r²SCAN gives BiHfTaO6 (Pna21) a high-frequency dielectric constant ε∞ (r2SCAN) of 5.25.

diffusion Monte Carlo on cohesion (with LDA's fixed nodes, against r2SCAN) gives CaBeC (Pnma) a change in cohesive energy on going from DFT to diffusion QMC of -0.36 eV atom⁻¹.

r²SCAN gives perovskite ScCeO₃ a heat of formation of -3.79 eV atom⁻¹.

r2SCAN+D4 predicts that the gallium aluminum telluride GaAlTe₂ (Cm) has an atomic volume of 31.3 Å3/atom.

r²SCAN gives TiFeSi (P-62m) an atomic volume of 13.2 Å3/atom. Experimentally, TiFeSi (Ima2) has a volume of 13.23 Å³/atom (diffraction).

r²SCAN gives the hafnium zirconium cobalt arsenide HfZrCoAs (P2₁/m) a D_calc of 9.68 g/cm^3 and a density of states at the Fermi energy of 0.60 per eV per atom.

PBEsol+DMFT at 600 K gives the actinium nickel manganese oxide Ac₄NiMn₃O₁₂ (R-3) (double counting: following, kelvin: 600) a magnetic-ion share of the DMFT DOS at the gap edge where that share is smaller (0 if gapless or if a wide band sets the gap) of 9 %.

r²SCAN predicts that the europium molybdenum oxide Eu₂MoO₆ (I-42m) has an atomic volume of 15.0 Å3/atom.

r2SCAN+rVV10 predicts that the lutetium silver telluride LuAgTe₂ (P3m1) has an atomic volume of 30.3 Å3/atom.

rev-vdW-DF2 gives Pt₃BrCl₅ (C2) a D_calc of 6.55 g/cm^3 and an energy relative to the most stable decomposition products of 66 meV per atom.

r2SCAN+U gives CrAsO3 (Pnma) an atomic volume of 10.6 Å3/atom.

r²SCAN predicts that the La-Mn-Ni-Pd compound LaMnNi₃Pd (P6₃/mmc) has a magnetic moment of 0.85 μB/atom.

r²SCAN predicts that the strontium gold phosphide SrAuP (P6₃/mmc) has a calculated band gap of 0.00 eV.

r²SCAN predicts that K4MgTe3O12 (R-3m) has a heat of formation of -1.59 eV atom⁻¹.

r²SCAN predicts that the hafnium antimonide HfSb₂ (P4/nmm) has a calculated band gap of 0.00 eV.

HSE06 gives the cesium rubidium bismuth fluoride CsRb₂BiF₆ (R3) a calculated band gap of 6.20 eV.

r²SCAN gives the titanium vanadium oxide TiVO₄ (Pca2₁) an atomic volume of 9.0 Å3/atom.

r²SCAN gives SrMgPH (P4/nmm) a calculated band gap of 1.91 eV.

r2SCAN+rVV10 gives the cesium palladium sulfide Cs₂PdS₂ (Immm) a magnetic moment of 0.00 μB/atom.

HSE06 predicts that Lu₂NaHF₆ (Cm) has a calculated band gap of 7.44 eV.

PBE force theorem predicts that cubic FeCaO₃ (transition: Curie) has a force-theorem Weiss temperature of 1150 K, an energy width of the spin-wave dispersion within the force-theorem approach of 341 meV and a spin-wave stiffness constant (magnetic force theorem) of 319 meV Å².

HSE06 gives AlSiCN (P3m1) a calculated smallest valence-to-conduction band separation at the same k-point of 1.49 eV and a D_calc of 3.19 g/cm^3.

r²SCAN predicts that the Ca-Ir-Zn compound CaIr₂Zn₂ (P4/nmm) has an atomic volume of 17.6 Å3/atom.

r²SCAN predicts that the neodymium nickel silicide NdNi₂Si₂ (I4/mmm) has a compression modulus of 136 GPa.

r2SCAN+rVV10 gives the potassium lithium beryllium phosphide KLi₂Be₃P₃ (P2₁/m) a rigidity modulus of 31.1 GPa and an elastic modulus (E) of 76.3 GPa.

r²SCAN predicts that the potassium manganese sulfide K₂Mn₃S₄ (Cm) has a D_calc of 2.99 g/cm^3, an energy relative to the most stable decomposition products of 26 meV per atom and an atomisation energy per atom of 3.85 eV atom⁻¹. As measured, K2Mn3S4 (orthorhombic) has a density of 2.83 g/cm³ (single crystal, X-ray).

r²SCAN gives the tantalum tungsten carbide Ta₃W₂C₄ (R-3m) (ISPIN = 1) a heat of formation of -0.44 eV atom⁻¹.

r²SCAN predicts that the rubidium sodium chromium iodide Rb₂NaCrI₆ (P-3m1) has an atomic volume of 43.0 Å3/atom.

HSE06+D3 gives SiHBr₃ (P6₃) a magnetic moment of 0.00 μB/atom.

r²SCAN predicts that the manganese tungsten nitride Mn₄WN₅ (I-4) has a D_calc of 6.50 g/cm^3, an atomisation energy per atom of 5.06 eV atom⁻¹ and a density of states at the Fermi energy of 0.34 per eV per atom.

r²SCAN gives the titanium beryllium silicide Ti₄Be₃Si₃ (Amm2) a D_calc of 3.80 g/cm^3, an atomisation energy per atom of 4.98 eV atom⁻¹ and a density of states at the Fermi energy of 0.41 per eV per atom.

PBE gives Tb2CuAuZn2 (Pmc21) an atomic volume of 20.0 Å3/atom.